Computed values

PBE run on rhombohedral WMoZn₁₂ in R3̄m, No. 166, (0001) plane strained biaxially by -4.5% finished: net magnetic moment μ = 0.00 μ_B/atom
PBEsol run on B1 chromium nitride, at the lattice parameters of VN finished: net magnetic moment μ = 1.09 μ_B/atom
PBE run on monoclinic Li₄Nb₃Mn₃Te₂O₁₆ in Cm, No. 8, +2.4% axial strain in the [010] direction (remark: not the ground state) finished: net magnetic moment μ = 0.50 μ_B/atom
PBEsol run on L12 TiCo3 in Pm-3m (remark: doubtful) finished: net magnetic moment μ = 0.59 μ_B/atom
PBE run on tetragonal Fe₈Co₇Ni in P4/mmm, No. 123, (001) plane strained biaxially by -2% finished: net magnetic moment μ = 2.21 μ_B/atom
PBE+D3(BJ) run on BiVSe2Te2 in P2/m finished: net magnetic moment μ = 0.00 μ_B/atom
rev-vdW-DF2 run on NbCr4C5 in R-3m finished: net magnetic moment μ = 0.46 μ_B/atom
HSE06 run on monoclinic HfVO₄ in P2₁, No. 4, moments aligned ferromagnetically finished: net magnetic moment μ = 0.17 μ_B/atom
r2SCAN run on hexagonal SrVGe₃O₉ in P6̄c2, No. 188 finished: net magnetic moment μ = 0.00 μ_B/atom
PBEsol run on cubic AuInCr₄Se₈ in F4̄3m, No. 216 finished: net magnetic moment μ = 0.85 μ_B/atom
PBE run on Co3Cu3Sn2 in R-3m finished: net magnetic moment μ = 0.40 μ_B/atom
PBE run on rhombohedral CdMn₃Te₄ in R3m, No. 160, (0001) plane strained biaxially by +1.6% finished: net magnetic moment μ = 1.88 μ_B/atom
PBEsol run on hexagonal WReS₄ in P6̄m2, No. 187, at a pressure of 6 GPa finished: net magnetic moment μ = 0.00 μ_B/atom
r2SCAN run on CsRb2NiF5 in P4/mbm finished: net magnetic moment μ = 0.22 μ_B/atom
PBEsol run on tetragonal Cu₂CoNi in I4̄m2, No. 119 finished: net magnetic moment μ = 0.52 μ_B/atom
PBEsol run on BiRuSc2O6 in R3, at 5 GPa finished: net magnetic moment μ = 0.10 μ_B/atom
PBEsol run on monoclinic Fe₉CoPt₂ in P2/m, No. 10, sheared by +2.4% between the [001] and [010] axes finished: net magnetic moment μ = 2.22 μ_B/atom
PBE+U run on orthorhombic Mn₂OF₃ in Imma, No. 74 finished: net magnetic moment μ = 1.50 μ_B/atom
r2SCAN run on L12 CrPt3 in Pm-3m finished: net magnetic moment μ = 0.75 μ_B/atom; vs observed: saturation moment per atom 0.63 μB (spontaneous magnetization)
PBEsol run on trigonal CoPt₃Cu₂ in P3m1, No. 156, (112̄0) plane strained biaxially by -1.5% finished: net magnetic moment μ = 0.38 μ_B/atom
LAK run on tetragonal LaMn₂Si₂ in I4/mmm, No. 139 finished: net magnetic moment μ = 0.88 μ_B/atom; vs observed: saturation moment per atom 0.616 μB (ThCr2Si2 type, powder, 4.2 K, at 20 kOe, Faraday method)
r2SCAN run on tetragonal Lu₃Mn₂O₇ in I4/mmm, No. 139 finished: net magnetic moment μ = 0.74 μ_B/atom
PBE run on tetragonal CdMnTe₂ in I4̄2d, No. 122 finished: net magnetic moment μ = 0.00 μ_B/atom
PBE run on monoclinic AgCrZrTe₄ in P2/m, No. 10 finished: net magnetic moment μ = 0.42 μ_B/atom